First-principles data

BaSrNb4O12 (space group P2/m, no. 10), +2.4% (100) biaxial strain by BEEF-vdW -> calculated E_g^dir 3.045 eV [experiment: unstrained Ba0.5Sr0.5Nb2O6 (alloy, P4bm): smallest direct gap 4.4 eV (photoelectrolysis quantum efficiency)]
Ga2AlN2P (space group P3m1, no. 156), external pressure of 5 GPa by hybrid DFT (HSE06) -> calculated bandgap 0.00 eV
CrS (space group P63/mmc), +2.4% biaxial strain in the (0001) plane by MACE-MPA-0 (machine-learned potential) -> mean atomic volume 15.2 A^3/atom [experiment: unstrained CrS (P63/mmc): volume 14.81 Å³/atom (diffraction)]
HfSe2 (space group R-3m, no. 166) by HSE06+D3(BJ) -> calculated bandgap 1.04 eV [experiment: HfSe2 (CdI2-type layered hexagonal, P-3m1): band gap 1.22 eV (single crystal, 300 K, optical absorption)]